Compound & Symmetry & Method & Bulk modulus [GPa] & measured \\
\hline
TaPd$_5$Au$_2$ & I4/mmm & r2SCAN & 185 & - \\
TiCrC2 & R-3m & PBEsol & 311 & - \\
Rb$_2$TeSe$_4$ & C2/m & r2SCAN & 17 & - \\
PaFeAl & C2/m & r2SCAN & 115 & - \\
BiB$_3$O$_6$ & Pca2$_1$ & r2SCAN & 149 & BiB3O6 (C2): bulk modulus = 38 GPa (high-pressure powder XRD) \\
InSbO4 & Cmmm & r2SCAN & 186 & - \\
Ag$_6$PdF$_{12}$ & R$\bar{3}$ & r2SCAN & 66 & - \\
TlSc4Se3 & P63/mmc & r2SCAN & 81 & - \\